Simulation summary

compound  symmetry  system  experiment  functional  V/N [Å³/atom]
In3GaAl4SbAs7  Pm, #6  -  -  DFT (PBEsol)  25.5
T-phase bismuth ferrite  -  -1.5% uniaxial deformation along [100]  unstrained BiFeO3 (R3c): volume = 12.36 Å³/atom (296 K, diffraction)  rev-vdW-DF2  13.1